Calculated properties

Q: What does PBEsol give for orthorhombic MgSn2O3 in Pmn2_1?
A: The cell volume per atom is 18.5 Å³ per atom.

Q: What does PBEsol give for rhombohedral GaIn3NAs3 in R3m (at 8 GPa)?
A: The cell volume per atom is 21.5 Å³ per atom.

Q: What does r2SCAN give for trigonal Sn3Pb3S4Se2 in P3m1 (remark: doubtful: the cells may differ in a second way, such as a distortion that only some of them made, so their differences needn't come from the stated change)?
A: The cell volume per atom is 26.7 Å³ per atom.

Task: estimate the PBEsol result for hexagonal HgCaGe in P6_3mc.
Answer: cell volume per atom 22.6 Å³ per atom

Task: estimate the r2SCAN result for cubic Ga2Co21B6 in Fm-3m (at 4 GPa).
Answer: cell volume per atom 9.5 Å³ per atom

Task: estimate the r2SCAN result for FeCoPd4Ni5 in Cm (-3% biaxial strain in the (001) plane).
Answer: cell volume per atom 12.1 Å³ per atom

Task: estimate the rev-vdW-DF2 result for triclinic niobium pentaiodide in P-1.
Answer: cell volume per atom 37.8 Å³ per atom
Experimentally, NbI5 (P-1) has a volume of 37.95 Å³/atom (diffraction).

Task: estimate the MACE-MPA-0 (machine-learned potential) result for Ta6W5Ru in Immm.
Answer: cell volume per atom 16.9 Å³ per atom

Q: What does vdW-DF-cx give for monoclinic IrLa4O7 in C2/m (at 8 GPa)?
A: The cell volume per atom is 14.4 Å³ per atom.

Task: estimate the HSE06 result for SrCaPb2Te4 in Imma (Imma order with 62% unlike pairs).
Answer: cell volume per atom 35.0 Å³ per atom

Task: estimate the rVV10 result for monoclinic ordered Zr0.5Ti0.5Se2 in P2/m.
Answer: cell volume per atom 24.3 Å³ per atom
Experimentally, Zr0.5Ti0.5Se2 (P2/m) has a volume of 23.13 Å³/atom (diffraction).

Task: estimate the r2SCAN result for YGa in Cmcm (-1% uniaxial strain along [100]).
Answer: cell volume per atom 23.8 Å³ per atom
Experiment gives unstrained YGa (Cmcm) a volume of 23.79 Å³/atom (diffraction).

Q: What does PET-OMAD-S (machine-learned potential) give for monoclinic In4MgLiSr6 in C2/m?
A: The cell volume per atom is 32.8 Å³ per atom.

Q: What does PBEsol give for trigonal NiPt2PdGe2 in P3m1 (at 1.5 GPa)?
A: The cell volume per atom is 14.6 Å³ per atom.

Task: estimate the MACE-MPA-0 (machine-learned potential) result for orthorhombic Mo6NbTa5 in Immm.
Answer: cell volume per atom 16.9 Å³ per atom

Q: What does r2SCAN give for tetragonal VBaO2H in P4/mmm?
A: The cell volume per atom is 12.5 Å³ per atom.